DFT results

Ru2C3 (space group P63/mmc); LAK (remark: doubtful: it includes the strain energy of another functional's geometry); formation energy 0.58 eV per atom
ordered Zr$_{0.5}$Ti$_{0.5}$Se$_{2}$, nanosheet, +0.8% equibiaxial in-plane strain; PET-OMat-S (machine-learned potential) (remark: without LO-TO splitting); highest Γ-point phonon frequency 270 cm⁻¹
monoclinic ordered Ta$_{0.5}$Nb$_{2.5}$CN$_{2}$ (space group C2/m), +1.6% (010) biaxial strain; DFT (PBE); volume 11.2 Å3/atom
hexagonal Hg$_{3}$AsSe$_{4}$I (space group P6$_{3}$mc), [1$\bar{1}$00]–[11$\bar{2}$0] shear strain: +3.38%; HSE06@PBE; calculated smallest direct gap 1.931 eV
rhombohedral YSc$_{2}$InN$_{4}$ (space group R3m); DFT (PBE); reciprocal of the direction-averaged inverse hole effective mass 0.420 mₑ
ordered W$_{0.5}$Mo$_{0.5}$S$_{2}$, nanosheet, ε$_{yy}$ = +6%, other strain components zero, y in-plane and ⊥ shortest lattice vector; DFT (PBE); ionisation energy 5.69 eV
cubic Tl$_{3}$NbSe$_{4}$ (space group I$\bar{4}$3m), using the Tl$_{3}$VSe$_{4}$ cell parameters; HSEsol; calculated smallest direct gap 2.661 eV
hexagonal HfZr$_{5}$N$_{6}$ (space group P$\bar{6}$m2), +1.2% (11$\bar{2}$0) biaxial strain; DFT (PBE); length of lattice vector a 3.209 Å; lattice parameter c 16.67 Å; mass density 8.101 g/cc; average nearest-neighbor distance 2.296 Å; shortest N–X distance (X in the first shell) 2.281 Å; largest N–ligand distance in the first coordination shell 2.338 Å
orthorhombic ordered Hf$_{0.25}$Ti$_{0.75}$Si (space group Pmmm); DFT (PBEsol); mass density 6.046 g/cc; average nearest-neighbor distance 2.632 Å; length of lattice vector a 3.687 Å; cell length b 4.246 Å; lattice parameter c 7.623 Å; average distance from the Hf site to its 12 nearest neighbors 2.797 Å
In2AlN3 (space group Cmc21), -3% uniaxial strain along [010], other dimensions held; PET-OMAD-S+D3(BJ) (machine-learned potential); E$_{strained}$ − E$_{unstrained}$ 9.535 meV atom⁻¹; σ (uniaxial, tension positive) -7.795 GPa
hexagonal KSrCO$_{3}$F (space group P$\bar{6}$m2), +3% [0001] uniaxial strain; r2SCAN meta-GGA; volume 16.4 Å3/atom; vs expt.: unstrained KSrCO3F (P-6m2): volume 16.07 Å³/atom (293 K, diffraction)
BiSbS$_{3}$, nanosheet, -0.75% in-plane uniaxial strain perpendicular to the shortest lattice vector; PET-OMat-S (machine-learned potential); E$_{strained}$ − E$_{unstrained}$ 0.272 meV atom⁻¹; σ$_{2D}$ (uniaxial, tensile positive) -0.433 N/m
hexagonal LiCdC$_{12}$ (space group P6/mmm); DFT (PBE); D(E) averaged from about 0.4 eV below to about 0.4 eV above E$_{F}$ 0.134 states/eV per atom
BaSrIrO4 (space group I4mm), -2.4% biaxial strain in the (001) plane; DFT (PBEsol); volume 13.7 Å3/atom
tetragonal CoNiGe$_{4}$ (space group P4/nmm); DFT (PBE); mass density 7.285 g/cc; average nearest-neighbor distance 2.458 Å; length of lattice vector a 4.039 Å; lattice parameter c 11.40 Å; average Ge-site bond length (first coordination sphere) 2.636 Å
cubic CoCuAl (space group F$\bar{4}$3m), +1.5% equibiaxial strain in (111), other strain components zero; DFT (PBE); net magnetic moment μ 0.28 Bohr magnetons per atom